| Compound | Symmetry | System | experiment | Method | Calculated energy band gap [eV] |
|---|---|---|---|---|---|
| AlIn5P6 | Pm, No. 6 | +2% biaxial strain in the (001) plane | - | HSE06@PBE | 1.19 |
| AsCa4KO3 | P-6m2, No. 187 | - | - | PBE0@PBE | 2.77 |
| Cu2GaInO4 | P-3m1, No. 164 | +0.8% biaxial strain in the (10-10) plane | - | PBEsol | 0.24 |
| Ga4Mn | Im-3m, No. 229 | - | band gap = 0 eV (a metal, no gap) | PBE | 0.00 |
| magnesium selenate | Cmcm, No. 63 | +3% biaxial strain in the (001) plane, other dimensions held | - | HSE06@PBE | 4.73 |
| Pb2HfNbO6 | P4/mmm | - | - | SCAN | 0.00 |
| InGaAlP3 | Cm | -0.8% biaxial strain in the (100) plane | - | PBE0@PBE | 2.74 |
| Ag3Sb | Pmm2 | +1.5% shear strain between [001] and [010] | unstrained Ag3Sb (phase not stated): band gap = 0 eV (metallic, no gap) | r2SCAN | 0.00 |
| SSeSi | P3m1, No. 156 | - | - | PBE+D3(BJ) | 0.60 |
| Al4Se3S | P3m1 | - | - | PBEsol+D3 | 1.06 |
| PbCdS2 | Cm | at 0.5 GPa | - | LDA | 0.00 |
| MoRu4 | P-6m2 | -1% biaxial strain in the (0001) plane | - | PBEsol | 0.00 |
| BiNaO6Zr2 | P4mm, No. 99 | - | - | HSE06@PBE | 4.40 |
| Al5As3InN3 | P3m1, No. 156 | on the lattice of InAl5N3P3 | - | HSE06 | 0.00 |
| AlCZr2 MAX phase | P63/mmc, No. 194 | +1% uniaxial strain along [0001] | - | WC | 0.00 |
| Ag2BiCu7Sn2 | P3m1, No. 156 | - | - | r2SCAN+D3(BJ) | 0.00 |